First-principles data

Ba₂BiInSe₅ (space group Cmc2₁, no. 36), Ti dopant on a Bi site (Ti_Bi), with 16.7% titanium / DD-r2SCANH / calculated widest DOS gap near the Fermi level E_F 1.812 eV / calculated energy gap between occupied and unoccupied states 1.812 eV / net spin magnetic moment per cell 1 μ_B / largest local magnetic moment (spin contribution) 0.908 μ_B; vs experiment: undoped Ba2BiInSe5 (Cmc21): optical gap 1.4 eV (powder, 298 K, diffuse reflectance)
cubic SrTiO₃, H dopant on an O site (H_O), 1-in-24 replacement / GGA-PBEsol / calculated widest DOS gap near the Fermi level E_F 2.011 eV / calculated energy gap between occupied and unoccupied states 0.000 eV; vs experiment: undoped SrTiO3 (perovskite, Pm-3m): band gap 3.25 eV (indirect)
HfSn2GeO8 (space group Cm), neutral Hf-on-Sn antisite (site 1 of 2), 36-atom cell / r2SCANh / calculated widest DOS gap near the Fermi level E_F 4.295 eV / calculated energy gap between occupied and unoccupied states 4.295 eV
AgSe₂O₅ (space group P1̄, no. 2) / r2SCAN+D3(BJ) / calculated widest DOS gap near the Fermi level E_F 1.777 eV / calculated energy gap between occupied and unoccupied states 0.000 eV
Ga₈Te₃Se₄S (space group P1, no. 1), Bi dopant on a Se site (Bi_Se) (site 3 of 4), 1-in-8 replacement / M06-SX / calculated widest DOS gap near the Fermi level E_F 0.450 eV / calculated energy gap between occupied and unoccupied states 0.000 eV
Pb₅CdSe₃Te₃ (space group Pmm2, no. 25), neutral Te vacancy (V_Te) (site 3 of 3), periodic cell with 24 atoms / HSE / calculated widest DOS gap near the Fermi level E_F 0.345 eV / calculated energy gap between occupied and unoccupied states 0.000 eV
Cd₅HgS₃Se₃ (space group P3m1, no. 156), Mn dopant on a Cd site (Mn_Cd) (site 1 of 5), 1-in-15 replacement / HSE / calculated widest DOS gap near the Fermi level E_F 1.063 eV / calculated energy gap between occupied and unoccupied states 1.063 eV / net spin magnetic moment per cell 5 μ_B / largest local magnetic moment (spin contribution) 4.497 μ_B
BaAl4O7 (space group C2/c), neutral O vacancy (site 3 of 4), 48-atom cell / DSH / calculated widest DOS gap near the Fermi level E_F 5.992 eV / calculated energy gap between occupied and unoccupied states 5.992 eV
Cs2TeOF4 (space group Cmcm) / HSE / calculated widest DOS gap near the Fermi level E_F 6.654 eV / calculated energy gap between occupied and unoccupied states 6.654 eV
Li2VGeO5 (space group P4/nmm) / r2SCAN+rVV10 / calculated widest DOS gap near the Fermi level E_F 1.754 eV / calculated energy gap between occupied and unoccupied states 1.201 eV
SrZrGeO₅ (space group C2/c, no. 15), Bi dopant on a Zr site (Bi_Zr), 1-in-4 replacement / DD-r2SCANH / calculated widest DOS gap near the Fermi level E_F 2.601 eV / calculated energy gap between occupied and unoccupied states 2.451 eV / net spin magnetic moment per cell 1 μ_B / largest local magnetic moment (spin contribution) 0.236 μ_B
RbICl (space group P-1), Ba substituting for Rb, 1 in 10 / r2SCAN+D3(BJ)-ATM / calculated widest DOS gap near the Fermi level E_F 0.926 eV / calculated energy gap between occupied and unoccupied states 0.926 eV
BN (space group P6̄m2, no. 187), Au dopant on a B site (Au_B) (site 1 of 2), with 5.56% gold / r²SCAN / calculated widest DOS gap near the Fermi level E_F 1.822 eV / calculated energy gap between occupied and unoccupied states 0.768 eV; vs experiment: undoped BN (P-6m2): optical gap 6.04 eV (deep-UV cryogenic micro-photoluminescence of the exciton)
Li18Th9As16Se2 (space group C2/m), close pair / GGA-PBEsol / calculated widest DOS gap near the Fermi level E_F 0.993 eV / calculated energy gap between occupied and unoccupied states 0.000 eV
Y₂ZrO₅ (space group C2/c, no. 15) / r²SCAN / calculated widest DOS gap near the Fermi level E_F 4.820 eV / calculated energy gap between occupied and unoccupied states 4.820 eV
2H-ScCuO2 (space group P63/mmc) / v2-sregTM / calculated widest DOS gap near the Fermi level E_F 2.365 eV / calculated energy gap between occupied and unoccupied states 2.365 eV; vs experiment: ScCuO2 (phase not stated): optical gap 3.3 eV
2H-BaNiO3 (space group P63/mmc), Ge substituting for Ni, 1 in 6 / DD-r2SCANH / calculated widest DOS gap near the Fermi level E_F 3.628 eV / calculated energy gap between occupied and unoccupied states 3.628 eV
NaBa2O6I (space group I4/mmm), S substituting for O, 1 in 18 / HSEsol / calculated widest DOS gap near the Fermi level E_F 3.157 eV / calculated energy gap between occupied and unoccupied states 3.157 eV
rhombohedral GeTe / r²SCAN / calculated widest DOS gap near the Fermi level E_F 0.586 eV / calculated energy gap between occupied and unoccupied states 0.586 eV; vs experiment: optical gap 0.5 eV
Ga₄Al₂₀SiAs₁₁Sb₁₂ (space group P3m1, no. 156) / HSE / calculated widest DOS gap near the Fermi level E_F 0.929 eV / calculated energy gap between occupied and unoccupied states 0.000 eV
HfTiGe₂O₈ (space group Imm2, no. 44), neutral O vacancy (V_O) (site 2 of 4), periodic cell with 24 atoms / LDA / calculated widest DOS gap near the Fermi level E_F 0.756 eV / calculated energy gap between occupied and unoccupied states 0.756 eV
MnBi₂GeS₆ (space group R3, no. 146), neutral S vacancy (V_S) (2-fold site), periodic cell with 30 atoms / HSE (remark: not the ground state; doubtful: the cells may differ in a second way, such as a distortion that only some of them made, so their differences needn't come from the stated change) / calculated widest DOS gap near the Fermi level E_F 0.315 eV / calculated energy gap between occupied and unoccupied states 0.315 eV / net spin magnetic moment per cell 13 μ_B / largest local magnetic moment (spin contribution) 4.424 μ_B
BaPd2S4 (space group P21/m), Te substituting for S (next to 1 S), 1 in 32 / GW (G0W0@r2SCAN) (remark: doubtful: the step to a band edge, which was taken from another method's bands, may not hold here) / calculated widest DOS gap near the Fermi level E_F 1.760 eV / calculated energy gap between occupied and unoccupied states 1.760 eV
B-type Sc₂O₃ (space group C2/m, no. 12), Fe dopant on a Sc site (Fe_Sc) (site 3 of 3), 1-in-12 replacement / HISS / calculated widest DOS gap near the Fermi level E_F 4.797 eV / calculated energy gap between occupied and unoccupied states 4.797 eV / net spin magnetic moment per cell 5 μ_B / largest local magnetic moment (spin contribution) 4.162 μ_B; vs experiment: undoped Sc2O3 (cubic, Ia-3): band gap 6.0 eV